Calculated properties

compound  space group  theory  remark  formation energy [eV per atom]  measured
Ga3SiCP2N  Pm  HSE06 hybrid DFT  doubtful: it includes the strain energy of another functional's geometry  -0.21  -
CuPt-ordered In0.5Ga0.5Sb  R3m  DFT (PBEsol)  -  -0.08  -
Li4CoN2  Immm  optB86b-vdW  doubtful: it includes the strain energy of another functional's geometry  -0.34  -
TiSi2 (titanium disilicide)  Cmmm  SevenNet-0 (machine-learned potential)  -  -0.56  TiSi2 (Fddd): formation enthalpy = -171 kJ/mol (solute-solvent drop calorimetry)
PtPd4Cu3  Pmmm  r2SCAN+SOC  doubtful: it includes the strain energy of another functional's geometry  -0.09  -
AlGaPSb  Pm  PBEsol+D3(BJ)  doubtful: it includes the strain energy of another functional's geometry  -0.18  -
Hf6AlGaN2  Amm2  DFT-LDA  doubtful: it includes the strain energy of another functional's geometry  -1.27  -
Cu2HgSnS2Se2  C2  r2SCAN meta-GGA  -  -0.36  -